DFT results

## MnP-type PtGe, (001) facet, d_slab = 9.3 Å
DFT (LDA) results
electronic DOS in a window of about ±0.2 eV centered on the Fermi energy: 0.484 states/eV per atom

## ordered Ge0.5Si0.5O2 (Pc)
HSE06@PBE results
computed bandgap energy: 5.9 eV

## alpha-Ti
DFT-PBEsol results
unit cell dimension a: 2.895 Å
lattice parameter c: 4.582 Å
observed: a = 2.951, c = 4.683 Å (polycrystal, X-ray diffraction)

## K5Cl3Br2 (R-3m), (11-20) surface, 6.8 Å film
AM05 results
ionization potential: 5.2 eV